Computed values

- In2N3Sc [P3m1, trigonal], (0001) plane strained biaxially by -2%: DD-RSH-CAM calculated band-gap energy 1.6 eV
- NbH [Cccm]: PBEsol+DMFT calculated band-gap energy 0.0 eV
- Cs2AgTlCl6 [Fm-3m]: HSE06 calculated band-gap energy 0.8 eV [measured: band gap 1.96 eV (double perovskite, direct, parity-forbidden transition)]
- Ba3In2O6 [I4/mmm, tetragonal], -1% [110] uniaxial strain: PBEsol calculated band-gap energy 1.0 eV [measured: unstrained Ba3In2O6 (tetragonal, I4/mmm): band gap 2.8 eV (powder)]
- CdMg3STe3 [R3m, rhombohedral]: HSE06 calculated band-gap energy 2.5 eV
- As2AuCs4Cu [C2/m, monoclinic], +1.5% [100] uniaxial strain: HSE06 calculated band-gap energy 1.6 eV
- HfMn4Zr [F-43m, cubic], +0.5% [110] uniaxial strain: PBEsol calculated band-gap energy 0.0 eV
- N4TaZr3 [Pmm2, orthorhombic]: r2SCAN+SOC calculated band-gap energy 0.0 eV
- AlAs6In5 [Pmm2, orthorhombic]: HSE06 calculated band-gap energy 0.7 eV
- Br6CdLi2Sn [R3, rhombohedral], +1.5% biaxial strain parallel to (10-10), zero out-of-plane strain: HSE06 calculated band-gap energy 3.2 eV
- Mg3N2 [R-3c], at 8 GPa: r2SCAN calculated band-gap energy 2.2 eV [measured: Mg3N2 (Ia-3) at ambient pressure: band gap 2.8 eV]
- Ba4SeTe3 [Pmmm, orthorhombic]: HSE06 calculated band-gap energy 2.4 eV